* rhombohedral GdOF: r²SCANh volume per atom 14 Å^3/atom
* HfNBr in Pmmn: HSE06+D3(BJ) volume per atom 20 Å^3/atom; vs experimental value: volume 21.12 Å³/atom (diffraction)
* Al2Ga2P3Sb in R3m, no. 160: r²SCANh volume per atom 22 Å^3/atom
* scheelite VScO4, +0.75% equibiaxial strain in (001): WC volume per atom 10 Å^3/atom; vs experimental value: unstrained VScO4 (I41/amd): volume 11.79 Å³/atom (296 K, diffraction)
* V2PdSi2 in Immm: MS1 volume per atom 14 Å^3/atom
* delafossite AlCuO2 in R-3m, no. 166, +1.5% equibiaxial strain in (10-10): r²SCAN volume per atom 10 Å^3/atom; vs experimental value: unstrained AlCuO2 (R-3m): volume 10.04 Å³/atom (diffraction)
* SnSiGe2 in P-4m2, no. 115: PET-OMAD-S (machine-learned potential) volume per atom 25 Å^3/atom
* NaAgHgSiSeTe3 in P1: HSE volume per atom 31 Å^3/atom